At the r2SCAN level, neutral V(Pt) (site 1 of 2) in Ca-Pt compound CaPt₂ [#194] (36-atom supercell, Pt-rich conditions) shows a formation energy of 1.49 eV.
According to r²SCAN+rVV10, Sc4ZnN3 [P63/mmc] has a density of states within about 0.4 eV of the Fermi level of 0.361 states/eV per atom.
At the PBEsol level, the Ti-Co-Pt compound Ti₄Co₃Pt [#12] (remark: doubtful: the cells may differ in a second way, such as a distortion that only some of them made, so their differences needn't come from the stated change) shows a magnetic moment of 0.06 μB per atom.
At the WC level, a slab cut parallel to the (100) plane of strontium platinum zinc germanide SrPt₂ZnGe (about 9 Å thick, orientation given in the ordered crystal's axes, with iridium in place of the outermost platinum) (remark: doubtful) shows a density of states within about 0.2 eV of the Fermi level of 0.410 states/eV per atom.
At the r2SCAN level, Hf2Nb2Zn [I4/mmm] shows a volume of 18.7 Å³ per atom.
According to PBEsol, SrCaSn [F-43m] has a volume of 38.1 Å³ per atom. When SrCaSn (Pnma) is measured, the volume is 35.12 Å³/atom (diffraction).
According to r²SCAN+rVV10, neutral V(I) in K₂TeBr₄I₂ [#12] (cell size N_atoms = 36) has a net spin moment of the cell of 1 μB and a largest spin moment on one atom of 0.333 μB.
According to PET-OMAD-S (machine-learned potential), the (010) surface of BiTeS [C2/m] (8.5 Å film) has a surface energy of 0.33 J/m².